First-principles data

Task: estimate the DFT-PBEsol result for cubic Ba1 F6 Nb1 (Fm-3m, cubic) (in the unit cell of SrNbF6) (remark: doubtful: the average over energy may be far from the value at the Fermi level itself, and can even change the other way).
Answer: near-Fermi-level density of states (DOS, window half-width ≈ 0.2 eV) 1.595 states/eV per atom

Task: estimate the DFT (r2SCAN) result for YGe<sub>3</sub> (I4/mmm, #139).
Answer: heat of formation -0.37 eV atom⁻¹

Q: What does DFT-PBEsol give for Zn6SnSiNF (F-43m) (remark: doubtful)?
A: The near-Fermi-level density of states (DOS, window half-width ≈ 0.2 eV) is 0.296 states/eV per atom.

Q: What does hybrid DFT (HSE06) give for VRb<sub>2</sub>F<sub>4</sub> (I4/mmm, #139) (spins parallel)?
A: The magnetic moment is 0.43 μB per atom.

Task: estimate the BEEF-vdW result for Al<sub>5</sub>Ni<sub>3</sub>PtIr (P4mm, #99).
Answer: near-Fermi-level density of states (DOS, window half-width ≈ 0.2 eV) 0.351 states/eV per atom

Task: estimate the r2SCAN+D3(BJ) result for TaW3S8 (Imm2) (at 3 GPa).
Answer: atomic volume 17.3 Å^3/atom

Q: What does EAM (force field) give for CuTa<sub>9</sub> (Cmmm, #65) (at 1.5 GPa)?
A: The atomic volume is 17.4 Å^3/atom.

Task: estimate the DFT-PBEsol result for SnCdMg<sub>4</sub>S<sub>6</sub> (P2/m, #10).
Answer: a-axis lattice constant 6.491 Å, unit cell dimension b 3.755 Å, lattice parameter c 9.310 Å, D<sub>calc</sub> 3.811 g/cm3, avg. NN distance r<sub>NN</sub> 2.623 Å and β angle of the conventional unit cell 90.13 degrees

Q: What does hybrid DFT (HSE06) give for BeHg2Zn2Se5 (R3m)?
A: The calculated E<sub>g</sub>^dir is 0.866 eV.

Q: What does r2SCAN+D3(BJ) give for C<sub>7</sub>H<sub>7</sub>N<sub>5</sub>O<sub>2</sub>S (P-1, #2) (at 3 GPa) (remark: without LO-TO splitting)?
A: The highest Γ-point phonon frequency is 3592 cm^-1.

Q: What does DFT (LDA) give for InCs<sub>2</sub>H<sub>5</sub> (P4/mmm, #123) (remark: without LO-TO splitting)?
A: The highest Γ-point phonon frequency is 1351 cm^-1.

Q: What does DFT (r2SCAN) give for AgScO<sub>2</sub> (P6<sub>3</sub>/mmc, #194)?
A: The effective mass of electrons is 0.59 m₀.

Q: What does hybrid DFT (HSE06) give for Ni3CuAl2 (P3m1) (-2.4% biaxial strain in the (11-20) plane)?
A: The near-Fermi-level density of states (DOS, window half-width ≈ 0.2 eV) is 0.377 states/eV per atom, the strain energy is 10.94 meV per atom and the average in-plane stress (σ<sub>xx</sub> + σ<sub>yy</sub>)/2 (tensile > 0) is -6.228 GPa.

Task: estimate the r2SCAN-L result for mercury monoxide (P3<sub>2</sub>21, #154) (-0.75% biaxial strain in the (10-10) plane) (remark: doubtful).
Answer: orientationally averaged effective hole mass (harmonic average) 1.878 m₀

Task: estimate the TASK result for D019 Fe3Ga (P63/mmc) (-2% uniaxial strain along [0001]).
Answer: magnetic moment 1.89 μB per atom

Task: estimate the rSCAN result for palmierite-type strontium orthovanadate (+1.5% uniaxial strain along [1-100], other dimensions held).
Answer: calculated E<sub>g</sub>^dir 4.155 eV
Experimentally, unstrained Sr3V2O8 (R-3m) has an optical gap of 3.75 eV (powder, diffuse reflectance edge).

Task: estimate the rev-vdW-DF2 result for Ta2MoSe4Te2 (P-6m2).
Answer: heat of formation -0.62 eV atom⁻¹

Q: What does MACE-MPA-0 (machine-learned potential) give for In2Cu2Hf2Se5S (Pm) (-1.5% uniaxial strain along [100])?
A: The atomic volume is 24.3 Å^3/atom.

Q: What does DFT-PBEsol give for KNaThCl6 (Cm)?
A: The atomic volume is 32.4 Å^3/atom.

Task: estimate the DFT (r2SCAN) result for Cu<sub>4</sub>La<sub>3</sub>Ge<sub>4</sub> (I-43m, #217).
Answer: reflectance (589 nm) 58.03 %, n(589 nm) 2.888, optical constant k at λ = 589 nm 3.522, n(193 nm) 1.086 and optical constant k at λ = 193 nm 1.958

Q: What does PET-MAD-S 1.6 (machine-learned potential) give for a sheet of CdF2?
A: The in-plane ⟨Y<sub>2D</sub>⟩ is 38.13 N/m.

Task: estimate the DFT-PBEsol result for AgAu<sub>4</sub>Hf (C2/m, #12).
Answer: atomic volume 17.6 Å^3/atom

Task: estimate the hybrid DFT (HSE06) result for Si<sub>2</sub>CN<sub>4</sub> (Aea2, #41) (-1% uniaxial strain along [010]).
Answer: calculated E<sub>g</sub> 5.76 eV

Q: What does hybrid DFT (HSE06) give for Al<sub>5</sub>As<sub>4</sub>Sb (I-4, #82) (+1.5% uniaxial strain along [001])?
A: The average transverse strain is -0.458 %.